Simulation summary

Within HSE03, L12 Fe3Ga (Pm-3m, No. 221) is found to have a DOS within ~0.4 eV of EF of 0.485 states/eV per atom, a spin polarisation near the Fermi level of -48.33 % and a highest spin magnetic moment among all atomic sites of 2.863 Bohr magnetons. As measured, Fe3Ga (Fm-3m) has an ordered moment of 1.7 μB (for Fe). A nanosheet of Pt2SSe2Te (P2_1, No. 4) (layer count 3) was studied in HSE12+SOC (remark: doubtful), where its ionization potential (IP) equals 6.3 eV. Within DFT-PBEsol, a neutral O monovacancy (VO) (site 4 of 5) in LiMnPO5 (P-1, No. 2) (32-atom host supercell, chemical potentials taken from the elemental phases) is found to have an E_form of 3.2 eV. Within r2SCAN+SOC, NbMo2Rh (Ama2, No. 40) is found to have a DOS within ~0.4 eV of EF of 1.046 states/eV per atom. Within DFT-PBEsol, Zn substituting for Ag (site 1 of 2) in Ag2HgBr2I2 (C2) (1 in 10) is found to have a ΔE_sub of -0.1 eV. Y8Ti (I4/mmm, No. 139) was studied in DFT (r2SCAN), where its lattice parameter a equals 10.63 angstrom, its cell parameter along the c axis equals 4.937 angstrom, its D_calc equals 4.519 g/cm^3, its nearest-neighbor distance averaged over all atoms equals 3.398 angstrom and its shortest nearest-neighbor distance equals 3.346 angstrom. The (100) surface plane of RbCuFCl2 (I4/mcm, No. 140) (slab thickness = 3.6 Å) was studied in r2SCAN+D4, where its WF equals 6.1 eV. Within DFT (r2SCAN), substitutional Ga on the Zn site (GaZn) in ordered CaMg0.5Zn1.5 (R-3m, No. 166) (1 in every 12 substituted) is found to have a lattice parameter a of 5.690 angstrom, a cell parameter along the c axis of 13.76 angstrom, a ⟨dNN⟩ (dopant site, 6-fold coordination) of 2.877 angstrom and a lattice volume change on a per-atom basis of 0.053 %. Within DFT (r2SCAN), substitutional Si on the B site (SiB) in AgBO2 (C2/m, No. 12) (1 in every 8 substituted) is found to have a ΔE_sub of 1.1 eV. Within DFT (r2SCAN), a neutral Li interstitial in RbAg3Te2 (P-3m1) (36-atom cell) is found to have a greatest distance moved by any host atom of 0.397 angstrom. The (100) surface plane of Ca2Pd2Cu (Fdd2, No. 43) (slab thickness = 7.2 Å) was studied in hybrid DFT (HSE06), where its DOS within ~0.2 eV of EF equals 0.327 states/eV per atom. Within HISS, the (010) surface plane of Sr2AlGeP (P2_1/m, No. 11) (slab thickness = 12.7 Å) is found to have an ionization potential (IP) of 3.7 eV. Within hybrid DFT (HSE06), MnCuGa (P-62m, No. 189) is found to have a calculated electronic band gap of 0.0 eV. Within MN15-L, HfV (Pm-3m, No. 221) is found to have a net magnetization of 1.5 μB/atom. A neutral In-on-Mg antisite (9-fold site) in SrMg5In2 (Immm) (24-atom cell, from the pure elements) was studied in r2SCAN+D3(BJ) (remark: doubtful: it includes the strain energy of another functional's geometry), where its E_form equals -0.3 eV. Within hybrid DFT (HSE06), the (11-20) surface plane of Hf4C2AsSe (P-6m2, No. 187) (slab thickness = 6.8 Å) is found to have a WF of 3.8 eV. L12 Au3Cu was studied in HISS, where its DOS within ~0.4 eV of EF equals 0.203 states/eV per atom. Within vdW-DF2, a neutral Nb monovacancy (VNb) (next to 5 Cu and 4 Nb) in Nb3Cu (P4/nmm, No. 129) (supercell of 32 atoms, under copper-rich conditions) (remark: doubtful: it includes the strain energy of another functional's geometry) is found to have an E_form of 1.5 eV. Within hybrid DFT (HSE06), TiAlTa2C4 (P2/m) is found to have a DOS within ~0.4 eV of EF of 0.166 states/eV per atom. Within DFT-PBEsol, F substituting for S (next to 3 Cr) in SrCuCrS3 (P21/m) (8.33% F) is found to have a total spin magnetic moment of the cell of 12.96 Bohr magnetons and a highest spin magnetic moment among all atomic sites of 2.944 Bohr magnetons. TiWO4 (Pnc2, No. 30) was studied in CHGNet 0.3.0 (machine-learned potential), where its compression modulus equals 135 GPa. Within DFT (r2SCAN), the (100) surface of LaNbPO (P4/nmm) (12.0 Å film) is found to have a WF of 3.4 eV. Within DFT (r2SCAN), Zn substituting for Ga in Mg4Au3Ga (P4/mmm) (1 in 4) is found to have a ΔE_sub of 0.0 eV. SrGaBi (Pnma, No. 62) was studied in PBEsol+D3(BJ) (remark: doubtful: it includes the strain energy of another functional's geometry), where its formation energy from the elements equals -0.5 eV/atom. Nb2SiSSe (P3m1, No. 156) was studied in r2SCAN+D3(BJ), where its DOS within ~0.4 eV of EF equals 0.398 states/eV per atom. The (101) surface plane of AuCu4 (I4/mmm, No. 139) (slab thickness = 10.7 Å) was studied in MS0, where its WF equals 4.6 eV. The (110) surface of LaYInGa (F-43m) (7.9 Å film) was studied in r2SCAN+SOC, where its specific surface energy equals 1.0 J/m2. Within DFT (r2SCAN), Zn substituting for Ga in BiGaO3 (P21/c) (1 in 8) is found to have a total spin magnetic moment of the cell of 1 Bohr magnetons and a highest spin magnetic moment among all atomic sites of 0.194 Bohr magnetons. Within MACE-MPA-0 (machine-learned potential), a neutral Mg monovacancy (VMg) (4-fold site) in Mg2PdO4 (Imma, No. 74) (56-atom host supercell, chemical potentials taken from the elemental phases) is found to have an E_form of 6.6 eV. Within r2SCAN+rVV10, the (100) surface of Sc2MnGe2 (P4/mbm) (9.8 Å film) (remark: not the ground state; doubtful: it includes the strain energy of another functional's geometry) is found to have a specific surface energy of 1.8 J/m2. The (100) surface of IrPdGe (P4/nmm) (3.8 Å film) was studied in DFT-PBEsol, where its WF equals 5.1 eV. Cu2CoSiO5 (C2/m) was studied in PET-OMat-S (machine-learned potential), where its compression modulus equals 108 GPa.